Computed values

compound & symmetry & theory & atomic volume [Å^3/atom] & measured \\
\hline
BaInAlO$_{4}$ & P6$_{3}$ & DFT (r2SCAN) & 17 & - \\
Nb2S3 & Pnma & DFT (r2SCAN) & 18 & - \\
Cu$_{2}$WO$_{4}$ & I4$_{1}$/amd & r2SCAN+U+rVV10 & 14 & Cu2WO4 (P1): volume = 12.58 Å³/atom (diffraction) \\
RbMnAs & P4/nmm & r2SCAN+rVV10 & 26 & volume = 26.02 Å³/atom (diffraction) \\